First-principles data

GeSi3 (Pm)
functional: rev-vdW-DF2
volume per atom: 21 Å³ per atom

Rb<sub>2</sub>AuAlF<sub>6</sub> (Fm-3m)
functional: DFT-PBEsol
volume per atom: 16 Å³ per atom

klockmannite CuSe, +2.4% uniaxial strain parallel to [0001]
functional: DFT-PBEsol
volume per atom: 20 Å³ per atom
measured: unstrained CuSe (P63/mmc): volume 19.31 Å³/atom (diffraction)

YInN<sub>2</sub> (P4/mmm)
functional: DFT-PBEsol
volume per atom: 14 Å³ per atom

Ga<sub>5</sub>AlP<sub>6</sub> (Cm)
functional: MACE-MPA-0 (machine-learned potential)
volume per atom: 21 Å³ per atom

Al<sub>2</sub>AsBi (R3m)
functional: DFT-PBEsol
volume per atom: 27 Å³ per atom

In<sub>4</sub>B<sub>4</sub>As<sub>3</sub>Sb<sub>5</sub> (Pmm2), +0.75% uniaxial strain parallel to [100]
functional: DFT (r2SCAN)
volume per atom: 24 Å³ per atom

HfSnO<sub>4</sub> (Cmmm), +1.6% biaxial strain parallel to (100)
functional: AM05
volume per atom: 13 Å³ per atom

HfZr2O6 (Immm), at 4 GPa
functional: PET-MAD-S 1.6 (machine-learned potential)
volume per atom: 11 Å³ per atom

Ru<sub>3</sub>PtNi<sub>3</sub>Ge<sub>4</sub> (P3m1)
functional: MACE-MPA-0 (machine-learned potential)
volume per atom: 14 Å³ per atom

CuInSn (I4mm), at 3 GPa
functional: DFT (r2SCAN)
volume per atom: 20 Å³ per atom

WCu (P4/nmm), -0.8% biaxial strain parallel to (100)
functional: DFT-PBEsol
volume per atom: 14 Å³ per atom